{"compound": "NaSi3BO8", "space_group": "P-1", "experimental value": "volume = 11.33 Å³/atom (diffraction)", "method": "PBE0", "atomic volume [A^3/atom]": 11}
{"compound": "BaZnF4 (barium zinc fluoride)", "space_group": "Cmc21", "method": "HSE06+D3, Reuss's bound, as under hydrostatic pressure", "B_0 [GPa]": 59}
{"compound": "sillenite Bi12GeO20", "experimental value": "volume = 15.82 Å³/atom (diffraction)", "method": "RPBE", "atomic volume [A^3/atom]": 18}
{"compound": "Cs2W3O9(TeO3)", "space_group": "P63", "experimental value": "a = 7.328, c = 12.408 Å (296 K, diffraction)", "method": "RPBE", "remark": "it relaxed far from the starting structure", "a [Å]": 7.467, "lattice constant c [Å]": 13.681}